Calculated properties

bcc SF6 by r2SCAN+rVV10 → cell volume per atom 13 Å3/atom; vs experiment: SF6 (C2/m): volume 12.64 Å³/atom (diffraction)
ordered Cu3Ge0.5Si0.5 in Fm-3m by r2SCAN → cell volume per atom 12 Å3/atom
RaNiO3 in Pnma by r2SCAN+U → cell volume per atom 18 Å3/atom
La3Mg2 in I4/mmm by r2SCAN → cell volume per atom 33 Å3/atom
ZrTi3N3 in Cm by PBEsol → cell volume per atom 11 Å3/atom
SiTe in P-3m1 by r2SCAN+D4 → cell volume per atom 34 Å3/atom
AlGe2As in I-42d by HSE06 → cell volume per atom 24 Å3/atom
Na8InGa17(N3)8N18 in Pm by r2SCAN → cell volume per atom 12 Å3/atom
V2Si2O7 in P-31m by r2SCAN+U → cell volume per atom 12 Å3/atom
TaVO5 in Cc by r2SCAN+U → cell volume per atom 14 Å3/atom; vs experiment: TaVO5 (Pnma): volume 16.19 Å³/atom (diffraction)
ZrNbN2 in P63/mmc by r2SCAN → cell volume per atom 11 Å3/atom
Be4GeTe5 in P3m1 by r2SCAN+rVV10 → cell volume per atom 24 Å3/atom
Hf4ZrAl3C7 in P3m1 by r2SCAN → cell volume per atom 12 Å3/atom
TlLa2NbMo2O12 in P4/nbm by r2SCAN → cell volume per atom 15 Å3/atom
Cu3Se4 in Amm2 by r2SCAN+rVV10 → cell volume per atom 20 Å3/atom
Ra6TmAc(BO3)6 in R-3 by r2SCAN → cell volume per atom 16 Å3/atom
AlGeO3 in C2/m by r2SCAN0 → cell volume per atom 10 Å3/atom
LiZr3C2ON in P4/mmm by r2SCAN → cell volume per atom 12 Å3/atom
tetragonal YC2 in I4/mmm by r2SCAN → cell volume per atom 14 Å3/atom; vs experiment: volume 13.95 Å³/atom (diffraction)
SrSc2O4 in Pnma by r2SCAN → cell volume per atom 12 Å3/atom
Fe2O2(SO4) in I4/mcm by r2SCAN+U → cell volume per atom 14 Å3/atom
Cr5PoTe4 in I4/m by r2SCAN → cell volume per atom 24 Å3/atom
infinite-layer LaNiO2 by r2SCAN+U → cell volume per atom 13 Å3/atom
Ta5W4B2 in P4/mbm by r2SCAN → cell volume per atom 15 Å3/atom
Ni4SiP7 in R3 by r2SCAN → cell volume per atom 14 Å3/atom
ScTeI in Pmmn by rev-vdW-DF2 → cell volume per atom 33 Å3/atom
CaRu2O6 in P-31m by r2SCAN → cell volume per atom 13 Å3/atom
RhVO4 in Pnc2 by r2SCAN+U → cell volume per atom 10 Å3/atom
CsRb4SnP3 in P2_1/c by r2SCAN+rVV10 → cell volume per atom 34 Å3/atom
hexagonal Mn3Sn by r2SCAN → cell volume per atom 16 Å3/atom; vs experiment: volume 15.77 Å³/atom (diffraction)
Sc2BeC2 in I4/mmm by r2SCAN → cell volume per atom 13 Å3/atom
BaZrPo3 in Pnma by r2SCAN+rVV10 → cell volume per atom 36 Å3/atom